First-principles data

We ran PBEsol on Mn3Ga in Pm-3m and found that its N(E) within ~0.4 eV of EF is 1.354 states/eV per atom, its degree of spin polarisation around EF is 44.08 %, its highest spin magnetic moment among all atomic sites is 1.432 μB, its E_MCA (positive: easy axis, negative: easy plane) is 0.000 meV atom⁻¹, its magnetocrystalline anisotropy energy per unit volume (positive values favor an easy axis) is 0.000 MJ/m³ and its orbital contribution to the magnetic moment of the most magnetic element is 0.008 μB. As measured, Mn3Ga (D0_22, I4/mmm) has a magnetic anisotropy constant of 1 MJ/m³ (298 K). As measured, Mn3Ga (I4/mmm) has an ordered moment of 3 μB (powder, for Mn, neutron diffraction). We ran r2SCAN+D3(BJ) on ZrSnPtSe3Te3 in Cm and found that its N(E) within ~0.4 eV of EF is 0.187 states/eV per atom and its ZrPt2Se3Te3–ZrSn2Se3Te3 mixing energy (P3m1 endmembers as reference) is -2.285 meV atom⁻¹. When Ba4Pd4Li3AgZn4 in R3m is calculated with AM05, the N(E) within ~0.4 eV of EF is 0.497 states/eV per atom and the BaPdAgZn–BaPdLiZn mixing energy (R3m endmembers as reference) is -3.668 meV atom⁻¹. When Ge_{Si}^× in Sc3Ni4Ge2Si2 in Immm (33 atoms per supercell) is calculated with r²SCAN, the N(E) within ~0.4 eV of EF is 0.478 states/eV per atom. When LaNi4Au in P-6m2 is calculated with PBEsol, the N(E) within ~0.4 eV of EF is 1.029 states/eV per atom, the degree of spin polarisation around EF is -22.82 % and the highest spin magnetic moment among all atomic sites is 0.251 μB. When Vac_{Br}^× in Tl2WCl4Br2 in C2/m (36 atoms per supercell) is calculated with PBEsol, the N(E) within ~0.4 eV of EF is 0.796 states/eV per atom. We ran LDA on As substituting for Ge in L12 Ni3Ge in Pm-3m (25% As) (remark: doubtful: the average over energy may be far from the value at the Fermi level itself, and can even change the other way) and found that its N(E) within ~0.4 eV of EF is 0.567 states/eV per atom. When Sc2Rh5GaB2 in P4/mbm is calculated with HSE06, the N(E) within ~0.4 eV of EF is 0.213 states/eV per atom. When Sn substituting for Ge in Ba2Mg6Ge3 in P31m (1 in 9) is calculated with r2SCAN+SOC, the N(E) within ~0.4 eV of EF is 0.354 states/eV per atom. We ran LDA on TiNiSi in P-62m and found that its N(E) within ~0.4 eV of EF is 0.685 states/eV per atom. When ScPd5S in P4/mmm is calculated with HSE12, the N(E) within ~0.4 eV of EF is 0.277 states/eV per atom. When NbCo4Ag in F-43m is calculated with LDA, the N(E) within ~0.4 eV of EF is 1.405 states/eV per atom, the degree of spin polarisation around EF is -45.19 % and the highest spin magnetic moment among all atomic sites is 0.822 μB. When Mo_{Mn} in YMn2Si2 in I4/mmm (sublattice concentration 1/10) is calculated with rev-vdW-DF2, the N(E) within ~0.4 eV of EF is 0.614 states/eV per atom, the degree of spin polarisation around EF is -0.63 %, the total spin moment per cell is 15.02 μB and the highest spin magnetic moment among all atomic sites is 1.783 μB. We ran r²SCAN on H_{i}^× in SrPdP in P-6m2 (24 atoms per supercell) (remark: doubtful) and found that its N(E) within ~0.4 eV of EF is 0.348 states/eV per atom. When BaLa2Pt in R-3m is calculated with r²SCAN, the N(E) within ~0.4 eV of EF is 1.504 states/eV per atom. When La4PSe2S in I4/mmm is calculated with HSE06, the N(E) within ~0.4 eV of EF is 0.382 states/eV per atom, the G_VRH is 43.88 GPa, the VRH Young's modulus is 110.9 GPa, the elastic constant C11 is 192.4 GPa, the elastic constant C12 is 23.80 GPa and the elastic constant C13 is 21.76 GPa. We ran PBEsol on Sc3FeSi3 in C2/m and found that its N(E) within ~0.4 eV of EF is 0.657 states/eV per atom. When Ni_{Ir} in RuIr3 in P6_3/mmc (sublattice concentration 1/18) is calculated with TM, the N(E) within ~0.4 eV of EF is 1.125 states/eV per atom. When In substituting for Cu in Pt7Cu in Fm-3m (1 in 4) is calculated with WC, the N(E) within ~0.4 eV of EF is 1.100 states/eV per atom. We ran LDA on In5GaAs2Sb4 in Pm and found that its N(E) within ~0.4 eV of EF is 0.492 states/eV per atom. When In3N2As in Cm is calculated with HSE12, the N(E) within ~0.4 eV of EF is 0.049 states/eV per atom. When Y3AgGa12 in P4/mmm is calculated with PBEsol, the N(E) within ~0.4 eV of EF is 0.338 states/eV per atom. When Pd_{Hf} in rock-salt hafnium monocarbide (6.25% Pd doping) is calculated with r²SCAN, the N(E) within ~0.4 eV of EF is 0.139 states/eV per atom. When Mg_{In} (site 4 of 5) in In5BN3P3 in P3m1 (5% Mg doping) is calculated with PBEsol, the N(E) within ~0.4 eV of EF is 0.082 states/eV per atom.